Calculated properties

compound & symmetry & case & experimental value & theory & remark & result \\
\hline
HgVAsO$_6$ & P312 & - & - & DFT (r2SCAN) & - & principal component of the electric field gradient at the mercury site -4.45 ×10²¹ V/m²; Hg quadrupolar asymmetry parameter η$_Q$ 0.00; abs(C$_Q$) for Hg 41.6 MHz; frequency of the uppermost Hg NQR line 20.8 MHz \\
MoS$_2$ & P6$_3$/mmc & substitutional Ta impurity at the Mo site (Ta$_{Mo}$), defect formation energy minimized over growth conditions & - & r2SCAN+rVV10 with HSE06 band edges & further charges may be stable; The perfect crystal gains by a distortion that a defect or a carrier set off in another calculation, so it is probably unstable at 0 K, and these numbers are for the undistorted form & defect formation energy E^f for a mid-gap Fermi level -0.13 eV \\
BaMg5Si3 & Cmcm & electrons & - & r2SCAN with spin–orbit coupling & The undoped crystal's own electrons and holes change the coefficient by 10 μV/K or more up to 10¹⁹ per cm³ at 300 K, up to 10²⁰ at 600 K and up to 10²⁰ at 900 K, and the second set's often at heavier doping and lower temperature too. Those values, of which some even have their sign reversed, hang on the overlap, and on giving electrons and holes the same relaxation time. r2SCAN can close a real gap. HSE06 gives these bands a gap of 0.07 eV & (S²σ/τ)_max at T = 600 K subject to abs(S) ≥ 100 μV/K 26 ×10¹⁰ W/(m K² s) \\
SrLa$_2$Ru & P$\bar{3}$m1 & 99Ru Mössbauer spectrum & - & DFT (r2SCAN) & - & δ(Ru) relative to metallic Ru 0.32 mm/s; quadrupole coupling eQV_zz at the Ru site -0.30 mm/s; principal component of the electric field gradient at the ruthenium site -3.90 ×10²¹ V/m²; Ru quadrupolar asymmetry parameter η$_Q$ 0.00 \\
Sr$_2$YRhO$_6$ & Fm$\bar{3}$m & - & - & DFT (r2SCAN) & - & D$_{sw}$ 322 meV Å²; exchange stiffness 1.9 pJ/m \\
TiNiPdPt & I$\bar{4}$m2 & - & - & DFT (r2SCAN) & - & abs(C$_Q$) for Ni 0.907 MHz; frequency of the uppermost Ni NQR line 0.454 MHz \\
amorphous SiO2 & - & Ni on Si's site, mean over sites & - & hybrid DFT (HSE06) & this method missed its lab check; a learned potential made the glass; HSE06 spreads holes too much in silica & E$_t$ − E$_V$, vertical transition +1 → 0 2.14 eV; vertical charge transition level below the CBM, charge +1 to 0 5.35 eV; E$_t$ − E$_V$, vertical transition 0 → -1 3.84 eV; vertical charge transition level below the CBM, charge 0 to -1 3.65 eV \\
Cr2Rh2N & R-3m & - & - & r2SCAN with spin–orbit coupling & - & μ$_{orb}$ of Cr (spins ∥ [0.50 1 0.05]) 0.000 Bohr magnetons; μ$_{orb}$ of Rh (spins ∥ [0.50 1 0.05]) 0.014 Bohr magnetons; chromium orbital moment m$_{orb}$ for S ∥ a 0.004 Bohr magnetons \\
CaCuScTe$_3$ & P2$_1$/m & holes & - & HSE06 with spin–orbit coupling & - & Seebeck coefficient (1e+21 cm⁻³ doping, 300 K) 19 uV/K \\
hexagonal LaBr$_3$ & - & structure from r2SCAN with the rVV10 vdW correction & optical gap 5.4 eV (10 K, synchrotron luminescence excitation spectra) & G0W0 from HSE06 & - & calculated energy band gap 5.87 eV \\
Ca$_5$Au$_2$Sb$_5$ & C2/m & 197Au Mössbauer spectrum & - & r2SCAN+rVV10 & - & quadrupolar splitting for Au 3.64 mm/s; principal component of the electric field gradient at the gold site 34.3 ×10²¹ V/m²; Au quadrupolar asymmetry parameter η$_Q$ 0.05 \\
CaRhIrP2 & C2/m & 193Ir Mössbauer spectrum & - & DFT (r2SCAN) & - & quadrupolar splitting for Ir 1.41 mm/s; principal component of the electric field gradient at the iridium site 8.24 ×10²¹ V/m²; Ir quadrupolar asymmetry parameter η$_Q$ 0.84 \\
CaBiO$_3$ & R3 & - & - & DFT (r2SCAN) & - & Ca root mean square displacement (1D RMSD) at 298 K 0.083 Å; Bi root mean square displacement (1D RMSD) at 298 K 0.075 Å; O root mean square displacement (1D RMSD) at 298 K 0.093 Å \\
K$_6$I$_2$Br$_3$ & C2/m & - & - & hybrid DFT (HSE06) & - & calculated energy band gap 0.60 eV \\
PrBiCu$_2$O$_2$Se$_2$ & P4mm & - & - & DFT (r2SCAN) & 4f levels left out & bandgap calculated with spin–orbit coupling (SOC) 0.31 eV; calculated lowest direct energy gap with spin–orbit effects 0.35 eV \\
Fe2CoGaN & P4/mmm & - & - & r2SCAN with spin–orbit coupling & - & gallium orbital moment m$_{orb}$ for S ∥ a -0.004 Bohr magnetons \\
HgCd$_2$ & I4/mmm & - & - & DFT (r2SCAN) & - & principal component of the electric field gradient at the mercury site -24.7 ×10²¹ V/m²; Hg quadrupolar asymmetry parameter η$_Q$ 0.00; abs(C$_Q$) for Hg 231 MHz; frequency of the uppermost Hg NQR line 115 MHz \\
Sc$_4$FeCu & P4/mmm & - & - & DFT (r2SCAN) & - & antiferromagnetic transition temperature 865 K; magnon band width 496 meV \\
Mg$_4$P$_6$N$_{12}$Te & I$\bar{4}$3m & temp. 600 K & - & DFT (r2SCAN) & - & lattice heat conductivity 10 W/(m K); phonon thermal conductivity for a grain size of 100 nm 5.6 W/(m K); lattice thermal diffusivity α$_L$ 3.9 mm²/s \\
vertical Bi$_2$Te$_3$/MoSSe heterostructure of monolayers & - & - & - & r2SCAN+rVV10 with HSE06 band edges & - & ΔE$_c$ (Bi$_2$Te$_3$ relative to MoSSe) -1.484 eV \\
BaZnMnTe3 & Cmcm & - & - & r2SCAN with spin–orbit coupling & - & magnetocrystalline anisotropy K 0.0058 MJ/m³; magnetocrystalline anisotropy energy 0.0065 meV per magnetic atom \\
Ti$_2$CoAg & P4/mmm & - & - & r2SCAN with spin–orbit coupling & - & silver orbital moment m$_{orb}$ for S ∥ a -0.003 Bohr magnetons \\
CuZnRuO$_4$ & Imma & - & - & r2SCAN with spin–orbit coupling & - & magnetocrystalline anisotropy K 1.50 MJ/m³; magnetocrystalline anisotropy energy 0.36 meV per magnetic atom; anisotropy field 12 T; κ (magnetic hardness) 4.52; upper limit of the energy product 18 kJ/m³ \\
Na$_4$PbO$_4$ & P$\bar{1}$ & substitutional Mn impurity at the Pb site (Mn$_{Pb}$), defect formation energy minimized over growth conditions & - & r2SCAN with HSE06 band edges & further charges may be stable & defect formation energy E^f for a mid-gap Fermi level -1.16 eV \\